DFT (PBE) gives orthorhombic GeO4Si [Cmmm] (+3% axial strain along [001] at fixed cross-section) (remark: without LO-TO splitting) a maximum zone-center phonon frequency (no LO-TO splitting) of 813 cm-1.

r2SCAN meta-GGA gives MgZnO2 [R-3m] (+3% uniaxial strain along [11-20], other dimensions held) (remark: without LO-TO splitting) a maximum zone-center phonon frequency (no LO-TO splitting) of 614 cm-1.

Experimentally, Si0.5Ge0.5 (diamond-type random alloy, Fd-3m) has a highest zone-centre phonon of 490 cm⁻¹ (film, 300 K, Raman scattering). DFT (PBE) predicts that hexagonal GeSi [P63mc] (remark: without LO-TO splitting) has a maximum zone-center phonon frequency (no LO-TO splitting) of 470 cm-1.

DFT (PBEsol) predicts that cubic BaHf2O6Sr [Fm-3m] (remark: without LO-TO splitting) has a maximum zone-center phonon frequency (no LO-TO splitting) of 841 cm-1.

r2SCAN meta-GGA gives ZrSiC2 [P3m1] (+0.8% biaxial strain in the (0001) plane) (remark: without LO-TO splitting) a maximum zone-center phonon frequency (no LO-TO splitting) of 836 cm-1.

rigid-ion Morse (force field) gives monoclinic GeO4Sn [P21/c] (remark: without LO-TO splitting) a maximum zone-center phonon frequency (no LO-TO splitting) of 858 cm-1.

DFT (PBE) gives CdZnSSe [P3m1] (+1% biaxial strain in the (0001) plane) (remark: without LO-TO splitting) a maximum zone-center phonon frequency (no LO-TO splitting) of 277 cm-1.

In the lab, O4PbS (Pnma) shows a highest zone-centre phonon of 1157 cm⁻¹ (Raman). SevenNet-0 (machine-learned potential) predicts that orthorhombic O4PbS [Pmn21] (remark: without LO-TO splitting) has a maximum zone-center phonon frequency (no LO-TO splitting) of 1047 cm-1.

When unstrained MgO (rocksalt, Fm-3m) is measured, the highest zone-centre phonon is 396.5 cm⁻¹ (single crystal, 295 K, infrared reflectance). PBEsol+U gives wurtzite MgO [P63mc] (using the ZnO cell parameters) (remark: without LO-TO splitting) a maximum zone-center phonon frequency (no LO-TO splitting) of 576 cm-1.

MACE-MPA-0 (machine-learned potential) gives trigonal C2SiTa [P3m1] (remark: without LO-TO splitting) a maximum zone-center phonon frequency (no LO-TO splitting) of 781 cm-1.

PET-MAD-S 1.6 (machine-learned potential) gives cubic AgAu2Pt [F-43m] (using the AgAu2In cell parameters) (remark: without LO-TO splitting) a maximum zone-center phonon frequency (no LO-TO splitting) of 115 cm-1.

PET-MAD-S 1.6 (machine-learned potential) predicts that cubic BiBr6CuK2 [Fm-3m] (1 GPa) (remark: without LO-TO splitting) has a maximum zone-center phonon frequency (no LO-TO splitting) of 204 cm-1.

r2SCAN meta-GGA predicts that Sr3NBi [Pm-3m] (remark: without LO-TO splitting) has a maximum zone-center phonon frequency (no LO-TO splitting) of 240 cm-1.

Stillinger-Weber (force field) gives Cd3ZnS3Se [R3m] (remark: without LO-TO splitting) a maximum zone-center phonon frequency (no LO-TO splitting) of 411 cm-1.

DFT (PBEsol) predicts that cubic CaGeMg [F-43m] ((111) plane strained biaxially by -2%) (remark: without LO-TO splitting) has a maximum zone-center phonon frequency (no LO-TO splitting) of 236 cm-1.

DFT (PBEsol) predicts that trigonal AsIn2P [P3m1] ((0001) plane strained biaxially by +1%) (remark: without LO-TO splitting) has a maximum zone-center phonon frequency (no LO-TO splitting) of 315 cm-1.

In experiments on unstrained KO3Ta (Pm-3m), the highest zone-centre phonon is 543 cm⁻¹ (powder, 300 K, infrared reflectivity). DFT (PBE) predicts that cubic KO3Ta ((001) plane strained biaxially by -1%) (remark: without LO-TO splitting) has a maximum zone-center phonon frequency (no LO-TO splitting) of 539 cm-1.

optB88-vdW gives cubic IrSi2 [Fm-3m] (+1.2% axial strain in the [001] direction) (remark: without LO-TO splitting) a maximum zone-center phonon frequency (no LO-TO splitting) of 301 cm-1.

PET-MAD-S 1.6 (machine-learned potential) predicts that cubic Mg4N4Ti [P-43m] (remark: without LO-TO splitting) has a maximum zone-center phonon frequency (no LO-TO splitting) of 630 cm-1.

DFT (PBE) gives rhombohedral CdSe2Zn [R3m] (using the CdZnS2 cell parameters) (remark: without LO-TO splitting) a maximum zone-center phonon frequency (no LO-TO splitting) of 249 cm-1.

MACE-MPA-0 (machine-learned potential) predicts that cubic CoNb [Pm-3m] (remark: without LO-TO splitting) has a maximum zone-center phonon frequency (no LO-TO splitting) of 128 cm-1.

MACE-MPA-0 (machine-learned potential) predicts that hcp Au [P63/mmc] (remark: without LO-TO splitting) has a maximum zone-center phonon frequency (no LO-TO splitting) of 129 cm-1.

DFT (PBE) predicts that tetragonal Ge5N8Si [I-4] (+6.75% [100]/[001] shear strain) (remark: without LO-TO splitting) has a maximum zone-center phonon frequency (no LO-TO splitting) of 865 cm-1.

rev-vdW-DF2 gives trigonal MgPb2S2Se [P-3m1] ((0001) plane strained biaxially by +2%) (remark: doubtful; without LO-TO splitting) a maximum zone-center phonon frequency (no LO-TO splitting) of 313 cm-1.

DFT (PBE) predicts that hexagonal Hg2La [P6/mmm] ((0001) plane strained biaxially by -1%) (remark: without LO-TO splitting) has a maximum zone-center phonon frequency (no LO-TO splitting) of 115 cm-1.

DFT (PBEsol) predicts that monoclinic AlN4Sc3 [C2/m] (remark: without LO-TO splitting) has a maximum zone-center phonon frequency (no LO-TO splitting) of 666 cm-1.

PET-OMAD-S (machine-learned potential) predicts that tetragonal Mg5S3Se2 [I-4m2] (remark: without LO-TO splitting) has a maximum zone-center phonon frequency (no LO-TO splitting) of 374 cm-1.

MACE-MPA-0 (machine-learned potential) gives orthorhombic AgInO4Sn [Pmc21] (remark: without LO-TO splitting) a maximum zone-center phonon frequency (no LO-TO splitting) of 577 cm-1.

vdW-DF-cx predicts that MoSTe [R3m] (+1.2% biaxial strain in the (0001) plane) (remark: without LO-TO splitting) has a maximum zone-center phonon frequency (no LO-TO splitting) of 403 cm-1.

PET-OMat-S (machine-learned potential) gives hexagonal GeTa [P63/mmc] (remark: without LO-TO splitting) a maximum zone-center phonon frequency (no LO-TO splitting) of 285 cm-1.

As measured, SnO2 (P42/mnm) has a highest zone-centre phonon of 782 cm⁻¹ (rutile, single crystal, B2g). DFT (PBEsol) gives rutile SnO2 [P42/mnm] (remark: without LO-TO splitting) a maximum zone-center phonon frequency (no LO-TO splitting) of 737 cm-1.

PET-OMAD-S (machine-learned potential) predicts that NTi (using the ScN cell parameters) (remark: without LO-TO splitting) has a maximum zone-center phonon frequency (no LO-TO splitting) of 360 cm-1.